compound, space group, system, functional, result, measured
α-magnesium sulfate, -, -, HSE06@PBE, computed band gap 7.7 eV, -
tungsten disilicide, "Fm-3m, cubic", -, MACE-MPA-0 (machine-learned potential), volume 16 Å³/atom, WSi2 (I4/mmm): volume 13.48 Å³/atom (diffraction)
strontium hafnate, "Imma, orthorhombic", "(001) in-plane biaxial strain of +3%, no out-of-plane cell relaxation", PBE, mean distance to the nearest neighbour 2.223 Å; shortest distance from O to its first shell of neighbours 2.124 Å; longest distance from O to its first shell of neighbours 2.151 Å, -
ZnSnSSe, "P-6m2, hexagonal", -, rev-vdW-DF2, volume 30 Å³/atom, -
NbTiSr₂O₆, "P4/mmm, tetragonal", under uniaxial strain of -2.4% in the [001] direction, PET-MAD-S 1.6 (machine-learned potential), volume 12 Å³/atom, -
ordered W₀.₇₅Mo₀.₂₅Se₂, "Imm2, orthorhombic", (010) plane strained biaxially by -3%, PET-OMat-S+D3(BJ) (machine-learned potential), volume 19 Å³/atom, -
Cd3ZnF8, -, sheet, HSE06@PBE, electron affinity 4.2 eV, -
copper monotelluride, "F-43m, cubic", -, r2SCAN, computed band gap 0.0 eV, -
cubic perovskite lanthanum aluminate, -, (001) plane strained biaxially by +0.8%, HSE06@PBE, computed band gap 5.0 eV, "unstrained LaAlO3 (R-3c): band gap 5.6 eV (single crystal, optical measurement)"
ordered W₀.₁₂₅Mo₀.₈₇₅N, "Cm, monoclinic", at a pressure of 6 GPa, revPBE, volume 10 Å³/atom, -
Mo₂ZrHfSi₂, "Pmc2₁, orthorhombic", -, r2SCAN, computed band gap 0.0 eV, -
ordered Mg₀.₇₅Zn₀.₂₅O, "Pm-3m, cubic", -, PBEsol+D3(BJ), bulk modulus 177 GPa, -
Co3Pt2Ni2, I4/mmm, -, PBE, net moment 1.0 μB/atom, -
GeZr₂O₆, "C222, orthorhombic", -, rigid-ion Morse (force field), lowest optical phonon at the zone centre (negative if imaginary) 21.01 cm⁻¹, -
TiWSi₂, "Pmm2, orthorhombic", (001) plane strained biaxially by +1%, PBEsol, "density of states within about 0.2 eV of the Fermi level 0.396 states/eV per atom; mean Fermi velocity 6.048 10⁵ m/s; energy relative to the unstrained cell 2.837 meV/atom; mean in-plane stress, positive in tension 3.302 GPa", -
GaInSSe, "P-6m2, hexagonal", -, LDA, mean electron mass 0.10 m_e, -
bcc gold, -, -, PBEsol, volume 17 Å³/atom, Au (Fm-3m): volume 16.96 Å³/atom (diffraction)
Al7PAs6, R3m, -, PBE, lattice constant a 4.028 Å; lattice constant c 69.06 Å; density 3.436 g/cm³; mean distance to the nearest neighbour 2.457 Å; shortest distance from As to its first shell of neighbours 2.471 Å; longest distance from As to its first shell of neighbours 2.480 Å, -
ordered SnS₀.₅Se₀.₅, "Pmc2₁, orthorhombic", -, rev-vdW-DF2, density 5.554 g/cm³; mean distance to the nearest neighbour 2.692 Å, -
hexagonal boron nitride, -, at a pressure of 3 GPa, rSCAN, computed band gap 3.7 eV, "BN (h-BN, P63/mmc) at ambient pressure: band gap 6.1 eV"
Ni₉Pt₂Mn, "Cmmm, orthorhombic", -, PBE, net moment 0.8 μB/atom, -
NbFeCa₂O₆, "Amm2, orthorhombic", -, PBE, net moment 0.4 μB/atom, -
half-Heusler yttrium palladium bismuthide, -, -, PBE, density 8.812 g/cm³; mean distance to the nearest neighbour 2.914 Å; lattice constant a 6.730 Å; mean distance from the Y site to its 4 nearest neighbours 2.914 Å, "a = 6.638 Å (half-Heusler C1b, powder XRD)"
GaAlN2, P3m1, -, GLLB-SC, hole mass (harmonic mean over directions) 0.684 m_e, -